[PBE+U] RbPdCoF5 (space group #74): lattice constant a = 6.531 Å, lattice constant b = 7.686 Å, lattice constant c = 10.74 Å
[r2SCAN+D3(BJ)] Bi2Sb2S3Se3 (space group R3m), +0.5% uniaxial strain along [1-100]: hole mass (harmonic mean over directions) = 0.342 m_e
[MACE-MPA-0 (machine-learned potential)] LiCuH2 (space group #166), initially C2/m: bulk modulus = 27 GPa
[DFT-PBEsol] YAlO3 (space group R32): volume = 11 Å³/atom; vs observed: YAlO3 (P63/mmc): volume 12.34 Å³/atom (diffraction)
[DFT-PBE] ScMg2TaO6 (space group #225) (remark: doubtful): hole mass (harmonic mean over directions) = 1.581 m_e
[HSE06@PBE] GaAl3B2N6 (space group #156), at 8 GPa: calculated band gap = 5.2 eV
[PET-OMat-S (machine-learned potential)] Ta5NbC2N4 (space group #8), uniaxial [001] strain of +3%: volume = 12 Å³/atom
[PBE+D3(BJ)] Ag2Hg (space group #191): density of states within about 0.2 eV of the Fermi level = 0.322 states/eV per atom, shear modulus (Hill average) = 15.30 GPa, Young's modulus (Hill average) = 43.44 GPa, elastic constant C11 = 127.7 GPa, elastic constant C12 = 88.72 GPa, elastic constant C13 = 49.90 GPa
[PET-OMat-S (machine-learned potential)] AuIn4 (space group #12): volume = 26 Å³/atom
[DFT-PBE] TiTaAl6 (space group #123): density of states within about 0.2 eV of the Fermi level = 0.282 states/eV per atom
[rev-vdW-DF2] WMo3S3Te5 (space group Pm), +0.8% biaxial strain in the (001) plane: calculated band gap = 0.6 eV
[vdW-DF2] C15 Laves phase TaV2, biaxially strained by -1.5% in the (001) plane: density of states within about 0.2 eV of the Fermi level = 1.180 states/eV per atom